Calculated properties

[LDA] NaAlSe2 in C2/m, neutral Al vacancy, 32-atom cell, from the pure elements (remark: doubtful: it includes the strain energy of another functional's geometry): defect formation energy = 4.70 eV
[PBEsol] CdCN2 in R-3m, Sc-on-Cd substitution, site fraction 1/13: calculated widest gap near the Fermi level = 2.298 eV, calculated gap between filled and empty levels = 0.000 eV
[PET-MAD-S 1.6 (machine-learned potential)] AcGaF6 in R-3m: energy of formation = -3.76 eV per atom
[r²SCAN] Zr2S3 in R-3: density of states within about 0.2 eV of the Fermi level = 0.409 states/eV per atom
[PBEsol] BaSrZnP2 in Cmc21: hole mass (harmonic mean over directions) = 0.326 m_e, shear modulus (Hill average) = 28.94 GPa, Young's modulus (Hill average) = 72.51 GPa, Poisson's ratio (Hill average) = 0.253, longitudinal speed of sound in a polycrystal = 4.412 km/s
[HSE06] ZrTi2Pd4Sb4 in I-42m: energy of mixing from Zr3Pd4Sb4 and Ti3Pd4Sb4 in the I-42m structure = 9.508 meV/atom
[LDA] Ca3GeN3 in R-3: volume = 15.4 Å³ per atom
[PBEsol] CuAgGeS3 in P1: energy of mixing from Cu2GeS3 and Ag2GeS3 in the Cc structure = 6.588 meV/atom
[HSE06] ordered AlAs0.5Sb0.5 in Pmc2_1, neutral As vacancy, 64 atoms/cell: calculated widest gap near the Fermi level = 0.629 eV, calculated gap between filled and empty levels = 0.000 eV
[GAM] Zr5Sc3Fe2Co6 in C2: net moment = 0.28 μB per atom
[MACE-MPA-0 (machine-learned potential)] V3Cr in P4/mmm: elastic constant C44 = 44.15 GPa, Poisson's ratio (Hill average) = 0.378, longitudinal speed of sound in a polycrystal = 6.833 km/s, transverse speed of sound in a polycrystal = 3.025 km/s, elastic Debye temperature = 434.4 K
[r²SCAN] L12 CoPt3, Sn-on-Co substitution, site fraction 1/8: density of states within about 0.4 eV of the Fermi level = 0.787 states/eV per atom, spin polarisation near the Fermi level = -14.90 %, net spin moment of the cell = 21.15 μB, largest spin moment on one atom = 2.299 μB
[HSE06+D3(BJ)] Hf2TeS3Cl4 in Cm: calculated band gap = 2.25 eV
[LDA] Sb2SSe2 in C2/m (remark: doubtful: the k-points may have missed a band edge, or a crossing of bands): calculated band gap = 0.36 eV [measured: Sb2SSe2 (alloy, Pnma): band gap = 1.25 eV (nanostructure, optical absorption)]
[r²SCAN] TiPdGe in P-6m2, (11-20) surface, 4.3 Å film: density of states within about 0.2 eV of the Fermi level = 0.923 states/eV per atom
[PBEsol] Ga4NP3 in P3m1, (11-20)-oriented surface, d_slab = 5.5 Å: electron affinity = 4.41 eV